We ran G0W0 from r2SCAN on C1 O4 Zn2 in #62 and found that its calculated direct–fundamental quasiparticle gap difference (G₀W₀, electron–hole interaction neglected) is 0.04 eV. When pyrochlore Lu2Ge2O7 in #227 is calculated with HSE06 hybrid DFT, the calculated band gap is 5.30 eV. When Mg1 Rh2 Sn3 in #160 is calculated with r2SCAN meta-GGA, the crystallographic density Dx is 7.87 g/cc, the E_compound − E_competing phases is 1 meV per atom, the crystal binding energy relative to isolated atoms is 4.19 eV atom⁻¹ and the electronic DOS g(EF) is 0.49 per eV per atom. When Cs2S in Fm-3m is calculated with r2SCAN+rVV10, the volume per atom is 43.8 Å³/atom. Measurements on Cs2S (Pnma) find a volume of 39.93 Å³/atom (diffraction). We ran r2SCAN+rVV10 on the (001) facet of Bi1 Nb1 Ru1 in #139 and found that its γ_surf is 0.23 J/m². When I2 Mn2 Te1 in #164 is calculated with r2SCAN+rVV10, the volume per atom is 35.4 Å³/atom. We ran PBE on the Pt3Sn/Pd/Ir(111) surface (T = 150 °C) and found that its lowest exchange energy Eex with the second layer is -0.10 eV, its M–CO stretching frequency of atop CO is 478 cm⁻¹ and its C–O stretching mode of atop-bound CO is 2066 cm⁻¹. When CsAgSc2S4 in R3m is calculated with r2SCAN meta-GGA, the volume per atom is 23.4 Å³/atom. We ran the learned potential PET-MAD (on structures that it relaxed and DFT didn't) on Ba1 Na3 O4 Y1 in #8 (ion: Na, by: vacancy) and found that its MLIP energy barrier for sodium migration via the vacancy mechanism is 0.27 eV. When a H_i center in B1 La1 Ni4 in #191 is calculated with r2SCAN meta-GGA, the H–host binding energy for a single guest atom is 0.33 eV, the excess volume of the cell with one added H atom over the pristine cell is 2.7 Å^3 and the Δμ_tot of the cell upon incorporation of a single H atom is 0.00 Bohr magnetons. We ran r2SCAN meta-GGA on Cs2 F6 Ge1 in #225 and found that its crystallographic density Dx is 4.14 g/cc, its E_compound − E_competing phases is -65 meV per atom and its crystal binding energy relative to isolated atoms is 4.19 eV atom⁻¹. Measurements on it find a density of 4.1 g/cm³ (298 K). When Cl6 Mg1 Pb1 in #149 is calculated with r2SCAN+rVV10, the volume per atom is 26.3 Å³/atom. When BN: monolayer hexagonal BN with 3 C and 1 O added, and 3 B removed, structure 39f06b is calculated with PBEsol, the energy relative to the starting structure is -2.99 eV. When PaPd2Sn in Fm-3m is calculated with r2SCAN meta-GGA, the net spin moment is 0.18 μ_B/atom. When Pd13 Tl3 in #123 is calculated with r2SCAN meta-GGA (remark: the magnetic order is undecided), the net spin moment is 0.03 μ_B/atom. When the (011) facet of Al1 O4 Sb1 in #13 is calculated with r2SCAN+rVV10, the γ_surf is 1.81 J/m². We ran r2SCAN+rVV10 on Ba1 P1 Te3 in #14 and found that its volume per atom is 35.0 Å³/atom. We ran r2SCAN meta-GGA on YScZr3Te in Cmcm and found that its crystallographic density Dx is 6.05 g/cc, its E_compound − E_competing phases is 50 meV per atom, its crystal binding energy relative to isolated atoms is 5.06 eV atom⁻¹ and its electronic DOS g(EF) is 0.86 per eV per atom. We ran BEEF-vdW on LuCuGa3 in I4mm and found that its net spin moment is 0.00 μ_B/atom. We ran HSE06+D3 on O2 Pb1 in #137 and found that its net spin moment is 0.00 μ_B/atom. We ran r2SCAN+D4 on BiZnO2Cl in Pmmn and found that its calculated band gap is 2.19 eV. We ran GGA-PBEsol on NdNiAl in P-62m (remark: 4f moments left out) and found that its net spin moment is 0.00 μ_B/atom. Measurements on it find a saturation moment per atom of 0.533 μB (Fe2P type, printed per rare-earth atom). When Ba1 Ge1 H1 In1 in #160 is calculated with r2SCAN+rVV10, the formation energy is -0.47 eV atom⁻¹. We ran HSE06 hybrid DFT on Cs1 Cu1 O1 in #63 and found that its calculated direct band gap is 2.22 eV.